[hybrid DFT (HSE06)] CaTi2O5 in Pmmn: theoretical smallest direct gap = 4.812 eV
[LAK] bismuth oxytelluride in I4/mmm (remark: doubtful: the gap is so narrow that the bands may be crossed or inverted): theoretical smallest direct gap = 1.321 eV
[hybrid DFT (HSE06)] Mg3SSe2 in Immm, -2% biaxial strain in the (001) plane: theoretical smallest direct gap = 2.739 eV
[hybrid DFT (HSE06)] RbBrF2 in P6_3/mmc, +1.5% shear strain between [0001] and [1-100]: theoretical smallest direct gap = 4.627 eV
[LDA+SOC] BeCdSeTe in Pmm2, +0.5% uniaxial strain along [001]: theoretical smallest direct gap = 0.676 eV
[B3LYP] ZnIn2SiO6 in R3: theoretical smallest direct gap = 4.119 eV
[DFT (LDA)] K2HgSiSe4 in I-42m: theoretical smallest direct gap = 1.873 eV
[evGW@r2SCAN] Sc3InN4 in Pm-3m, at 1.5 GPa: theoretical smallest direct gap = 1.570 eV
[TPSSh] Cs5CuO2Te in P4/mmm, at 0.5 GPa: theoretical smallest direct gap = 1.800 eV
[LMBJ] lead telluride in P6_3/mmc: theoretical smallest direct gap = 1.486 eV [lab value: PbTe (rocksalt, Fm-3m): smallest direct gap 0.32 eV (300 K, direct)]
[DSH+SOC] zinc-blende beryllium selenide in F-43m: theoretical smallest direct gap = 5.816 eV [lab value: smallest direct gap 5.5 eV (zincblende, direct gap at zone centre)]
[HSE12s+SOC] Ag2ZnIn2Se4S in Cm: theoretical smallest direct gap = 1.146 eV, hole mass (harmonic mean over directions) = 0.313 m_e
[hybrid DFT (HSE06)] MgHgZnCdTe4 in Cm, -3% biaxial strain in the (010) plane, other dimensions held: theoretical smallest direct gap = 1.551 eV, energy relative to the unstrained cell = 18.55 meV/atom, mean in-plane stress, positive in tension = -3.140 GPa
[hybrid DFT (HSE06)] YVN2 in P63/mmc: theoretical smallest direct gap = 0.620 eV, shear modulus (Hill average) = 155.6 GPa, Young's modulus (Hill average) = 383.5 GPa, elastic constant C11 = 417.0 GPa, elastic constant C12 = 140.0 GPa, elastic constant C13 = 115.4 GPa
[DD-RSH-CAM] Fr2ScInI6 in Fm-3m: theoretical smallest direct gap = 3.595 eV
[DFT (r2SCAN)] Pb3ZnS4 in Amm2: theoretical smallest direct gap = 1.240 eV
[B1WC] Cd2ZnSeTe2 in I-4m2, +3.6% shear strain between [001] and [100] (remark: doubtful: the k-mesh, or the interpolation on it, may be too coarse): theoretical smallest direct gap = 1.324 eV
[hybrid DFT (HSE06)] Ag2SiS3 in Cc: theoretical smallest direct gap = 2.528 eV, shear modulus (Hill average) = 16.42 GPa, Young's modulus (Hill average) = 44.63 GPa, Poisson's ratio (Hill average) = 0.359, longitudinal speed of sound in a polycrystal = 4.132 km/s, transverse speed of sound in a polycrystal = 1.938 km/s
[PBEsol+SOC] BiAlO3 in R-3c: theoretical smallest direct gap = 2.306 eV
[SCAN] NaYW2O8 in I-4: theoretical smallest direct gap = 4.412 eV
[hybrid DFT (HSE06)] Cs3Li3Sb2 in R-3m: theoretical smallest direct gap = 2.013 eV
[DFT-PBEsol] Li2TaBiO6 in R3: theoretical smallest direct gap = 1.838 eV
[hybrid DFT (HSE06)] LiNbPtZn in F-43m: theoretical smallest direct gap = 1.318 eV
[DD-PBE0] lithium orthotantalate in C2/m: theoretical smallest direct gap = 4.870 eV [lab value: Li3TaO4 (alloy, Fm-3m): smallest direct gap 4.95 eV (diffuse reflectance)]
[DFT-PBEsol] silica in Ima2: theoretical smallest direct gap = 5.970 eV [lab value: SiO2 (P42/mnm): optical gap 8.75 eV (single crystal, 290 K, optical absorption threshold)]
[DSH] Ba3Sr4O7 in Immm: theoretical smallest direct gap = 5.373 eV
[HSEsol] Al3P2Sb in I-4m2, -1% biaxial strain in the (001) plane: theoretical smallest direct gap = 1.796 eV
[hybrid DFT (HSE06)] Cs2Ca2AsSb in P4mm: theoretical smallest direct gap = 2.225 eV
[evGW0@r2SCAN] silver diphosphide in P2_1/c, -1% biaxial strain in the (100) plane: theoretical smallest direct gap = 1.131 eV
[DFT (LDA)] SF6 in Im-3m, at 8 GPa: theoretical smallest direct gap = 6.266 eV
[hybrid DFT (HSE06)] 8H-silicon carbide, +3% uniaxial strain along [0001]: theoretical smallest direct gap = 3.855 eV [lab value: unstrained SiC (3C, F-43m): smallest direct gap 6.0 eV (298 K)]
[hybrid DFT (HSE06)] BaMgAsBr in P4/nmm, -1% biaxial strain in the (110) plane: theoretical smallest direct gap = 1.962 eV, energy relative to the unstrained cell = 1.313 meV/atom, mean in-plane stress, positive in tension = -0.727 GPa